Simulation summary

Hf4ZrNbN6 in P3m1, Pb substituting for Hf (site 1 of 4), 8.33% Pb by PBE → near-Fermi-level density of states (DOS, window half-width ≈ 0.4 eV) 0.327 states/eV per atom
MnTiSb2 in P-3m1, (11-20) surface, 4.0 Å film by PBE → mean NN distance 2.713 Å, geometric slab thickness excluding atomic radii 2.847 Å, min. internuclear distance 2.709 Å
Heusler-type Mn3Si(110), 7.9 Å film by PBEsol → mean NN distance 2.383 Å, geometric slab thickness excluding atomic radii 6.050 Å, min. internuclear distance 2.353 Å
C38-type MnAlGe, neutral aluminum vacancy defect (VAl), 24-atom cell by PBEsol → average outward displacement of the defect's nearest neighbors -0.050 Å, maximum change in position of a host atom 0.127 Å
WMo2Si6 in Immm, (010) surface, 7.8 Å film by PBEsol → electron work function 4.50 eV
SiO2 in Pna2_1 by HSE06@PBE → theoretical maximum gap around the Fermi energy 7.430 eV, theoretical E_gap (HOMO-LUMO) 7.430 eV; vs expt.: SiO2 (quartz, P3121): band gap = 9.0 eV (approximate)
Pb2Sn2S2TeSe in Pm by PBEsol → mass density 7.091 g cm⁻³, mean NN distance 2.906 Å, average distance between Se and its 6 nearest neighbours 3.047 Å, average distance between Te and its 6 nearest neighbours 3.111 Å
CdHg2S3 in P3m1 by PBE → a-axis lattice constant 4.230 Å, c-axis lattice parameter 10.35 Å, mass density 6.316 g cm⁻³, mean NN distance 2.586 Å, min. internuclear distance 2.577 Å
SnSiS2Te2 in Pm, sheet, 3 layers by r²SCAN+rVV10 (remark: doubtful) → electron work function 5.25 eV
1T-HfSe2 in P-3m1, 2D sheet, 4 layers by PBE0@PBE → theoretical band gap Eg 1.79 eV; vs expt.: HfSe2 (P-3m1): band gap = 1.13 eV (n-type)
Mn2CoAu(110) in P4/mmm, 6.3 Å film by PBEsol (remark: not the ground state) → electron work function 4.63 eV
InAl2N3 in Cm, neutral indium vacancy defect (VIn) (site 2 of 2), 36-atom cell by r2SCAN → net spin magnetisation per cell 3 μ_B, largest local magnetic moment (spin contribution) 0.486 μ_B
WMoAl10 in P312, neutral Al vacancy (site 5 of 5), 36-atom cell by r2SCAN → near-Fermi-level density of states (DOS, window half-width ≈ 0.4 eV) 0.252 states/eV per atom
LiPd2Sb in Fm-3m by PBE+SOC → near-Fermi-level density of states (DOS, window half-width ≈ 0.2 eV) 0.420 states/eV per atom, mean magnitude of the group velocity on the Fermi surface 7.729 10⁵ m/s
NH4CdCl3-type RbPbI3(010), 7.1 Å film by PBEsol → EA 3.50 eV
zinc-blende AlAs(110) in F-43m, 6.1 Å film by SCAN → EA 5.07 eV; vs expt.: AlAs (zincblende, F-43m): electron affinity = 3.5 eV (298 K)
Na2Bi2S3Te(010) in Cm, 4.2 Å film by LDA → ionisation energy 5.07 eV
hcp Cu in P63/mmc by MACE-MPA-0 (machine-learned potential) → volume 12.0 A^3/atom; vs expt.: Cu (Fm-3m): volume = 11.81 Å³/atom (diffraction)
AlBN2 in R3m, neutral nitrogen vacancy defect (VN) (next to 1 Al and 3 B), 28-atom cell by r2SCAN → theoretical maximum gap around the Fermi energy 1.746 eV, theoretical E_gap (HOMO-LUMO) 0.000 eV
Lu2IrAgBi2 in R3m, neutral Ir vacancy, 24-atom cell by PBEsol → average outward displacement of the defect's nearest neighbors -0.043 Å, maximum change in position of a host atom 0.163 Å
PdNi2(10-10) in P-3m1, 4.6 Å film by PBE → electron work function 4.82 eV
Ni2PI in Cm, (010) surface, 3.7 Å film by LDA → electron work function 4.87 eV
AuSn2(111) in Fm-3m, 15.3 Å film by revPBE → electron work function 4.02 eV
Mg2AsI(11-20) in P3m1, 6.2 Å film by LDA → theoretical band gap Eg 0.72 eV